{"compound": "IrCu4", "space_group": "Immm", "method": "PBEsol", "remark": "without LO-TO splitting", "maximum zone-center phonon frequency (no LO-TO splitting) [1/cm]": 237}
{"compound": "hexagonal NbWMo2Co12", "space_group": "P-6m2", "method": "PET-OMat-S (machine-learned potential)", "remark": "without LO-TO splitting", "maximum zone-center phonon frequency (no LO-TO splitting) [1/cm]": 294}
{"compound": "C7H11NO4", "space_group": "P21", "system": "at 4 GPa", "method": "rVV10", "remark": "without LO-TO splitting", "maximum zone-center phonon frequency (no LO-TO splitting) [1/cm]": 3430}
{"compound": "tetragonal CHN", "system": "pressure: 1 GPa", "method": "vdW-DF-cx", "remark": "without LO-TO splitting", "maximum zone-center phonon frequency (no LO-TO splitting) [1/cm]": 2860}
{"compound": "rhombohedral MgHg3S2Se2", "space_group": "R3m", "method": "PET-MAD-S 1.6 (machine-learned potential)", "remark": "without LO-TO splitting", "maximum zone-center phonon frequency (no LO-TO splitting) [1/cm]": 255}
{"compound": "tetragonal Al3PAs2", "space_group": "I-4m2", "system": "constrained to the Ga3PAs2 lattice", "method": "SevenNet-0+D3(BJ) (machine-learned potential)", "remark": "without LO-TO splitting", "maximum zone-center phonon frequency (no LO-TO splitting) [1/cm]": 407}
{"compound": "tetragonal Hg3SeTe2", "space_group": "I-4m2", "method": "PBEsol", "remark": "without LO-TO splitting", "maximum zone-center phonon frequency (no LO-TO splitting) [1/cm]": 148}
{"compound": "trigonal CaYCu2Sn2", "space_group": "P-3m1", "method": "PBEsol", "remark": "without LO-TO splitting", "maximum zone-center phonon frequency (no LO-TO splitting) [1/cm]": 200}
{"compound": "tetragonal W3MoCu2Ru10", "space_group": "P4/mmm", "method": "PET-OMat-S (machine-learned potential)", "remark": "without LO-TO splitting", "maximum zone-center phonon frequency (no LO-TO splitting) [1/cm]": 224}
{"compound": "tetragonal Sr3Ru2S7", "space_group": "I4/mmm", "method": "MACE-MPA-0 (machine-learned potential)", "remark": "without LO-TO splitting", "maximum zone-center phonon frequency (no LO-TO splitting) [1/cm]": 383}
{"compound": "Au2NbSe", "space_group": "R-3m", "method": "PBEsol", "remark": "without LO-TO splitting", "maximum zone-center phonon frequency (no LO-TO splitting) [1/cm]": 156}
{"compound": "rhombohedral MnInF6", "space_group": "R-3m", "method": "PBEsol", "remark": "without LO-TO splitting", "maximum zone-center phonon frequency (no LO-TO splitting) [1/cm]": 596}
{"compound": "tetragonal Mg2ZrTiO6", "space_group": "P4/mmm", "method": "rigid-ion Morse (force field)", "remark": "without LO-TO splitting", "maximum zone-center phonon frequency (no LO-TO splitting) [1/cm]": 1073}
{"compound": "cubic HfPtCuIn", "space_group": "F-43m", "method": "SevenNet-0 (machine-learned potential)", "remark": "without LO-TO splitting", "maximum zone-center phonon frequency (no LO-TO splitting) [1/cm]": 138}
{"compound": "trigonal RbLiWO4", "space_group": "P31c", "method": "PET-MAD-S 1.6 (machine-learned potential)", "remark": "without LO-TO splitting", "maximum zone-center phonon frequency (no LO-TO splitting) [1/cm]": 934}
{"compound": "AuPb", "space_group": "P63/mmc", "method": "HISS+SOC", "remark": "without LO-TO splitting", "maximum zone-center phonon frequency (no LO-TO splitting) [1/cm]": 147}
{"compound": "tetragonal CoPt2Cu", "space_group": "P4/mmm", "method": "EAM (force field)", "remark": "without LO-TO splitting", "maximum zone-center phonon frequency (no LO-TO splitting) [1/cm]": 245}
{"compound": "tetragonal Ni6CuCo", "space_group": "P4/mmm", "method": "MACE-MPA-0 (machine-learned potential)", "remark": "without LO-TO splitting", "maximum zone-center phonon frequency (no LO-TO splitting) [1/cm]": 266}
{"compound": "trigonal TiZrSnSe6", "space_group": "P312", "method": "rev-vdW-DF2", "remark": "without LO-TO splitting", "maximum zone-center phonon frequency (no LO-TO splitting) [1/cm]": 254}
{"compound": "orthorhombic Mn2CoPd3", "space_group": "Cmmm", "method": "SevenNet-l3i5 (machine-learned potential)", "remark": "without LO-TO splitting", "maximum zone-center phonon frequency (no LO-TO splitting) [1/cm]": 206}
{"compound": "BaBi2S6", "space_group": "P-31m", "method": "PBEsol", "remark": "without LO-TO splitting", "maximum zone-center phonon frequency (no LO-TO splitting) [1/cm]": 290}
{"compound": "trigonal NbMo2Si3C6", "space_group": "P3m1", "method": "PET-OMat-S (machine-learned potential)", "remark": "without LO-TO splitting", "maximum zone-center phonon frequency (no LO-TO splitting) [1/cm]": 814}
{"compound": "Cu2CdPbTe4", "space_group": "I-42m", "method": "PET-OMat-S (machine-learned potential)", "remark": "without LO-TO splitting", "maximum zone-center phonon frequency (no LO-TO splitting) [1/cm]": 161}
{"compound": "orthorhombic PbSi5Ge6", "space_group": "C222", "method": "PET-OMat-S (machine-learned potential)", "remark": "without LO-TO splitting", "maximum zone-center phonon frequency (no LO-TO splitting) [1/cm]": 381}
{"compound": "orthorhombic CoAg2CuSn2", "space_group": "Immm", "method": "SevenNet-l3i5 (machine-learned potential)", "remark": "not the ground state; without LO-TO splitting", "maximum zone-center phonon frequency (no LO-TO splitting) [1/cm]": 207}
{"compound": "Hg3ZnSe3Te", "space_group": "Pm", "method": "Stillinger-Weber (force field)", "remark": "without LO-TO splitting", "maximum zone-center phonon frequency (no LO-TO splitting) [1/cm]": 296}
{"compound": "rhombohedral Ca4ZnTe5", "space_group": "R-3m", "method": "PET-MAD-S 1.6 (machine-learned potential)", "remark": "without LO-TO splitting", "maximum zone-center phonon frequency (no LO-TO splitting) [1/cm]": 234}
{"compound": "HgPbSe", "space_group": "P4/nmm", "method": "PET-OMat-S (machine-learned potential)", "remark": "without LO-TO splitting", "maximum zone-center phonon frequency (no LO-TO splitting) [1/cm]": 111}
{"compound": "tetragonal Co2NiAl", "space_group": "P4/mmm", "method": "r2SCAN", "remark": "without LO-TO splitting", "maximum zone-center phonon frequency (no LO-TO splitting) [1/cm]": 354}
{"compound": "orthorhombic ScIn2Ga2N5", "space_group": "Imm2", "method": "r2SCAN", "remark": "without LO-TO splitting", "maximum zone-center phonon frequency (no LO-TO splitting) [1/cm]": 679}
{"compound": "thiourea (CH4N2S)", "space_group": "Pnma", "system": "pressure: 1.5 GPa", "method": "r2SCAN+D3(BJ)", "remark": "without LO-TO splitting", "maximum zone-center phonon frequency (no LO-TO splitting) [1/cm]": 3546, "experimental value": "CH4N2S (Pnma) at ambient pressure: highest zone-centre phonon = 3377 cm⁻¹ (powder, FTIR transmission)"}
{"compound": "cubic UV2", "space_group": "Fd-3m", "system": "uniaxial strain ε = +1.5% along [001]", "method": "MACE-MPA-0 (machine-learned potential)", "remark": "without LO-TO splitting", "maximum zone-center phonon frequency (no LO-TO splitting) [1/cm]": 233}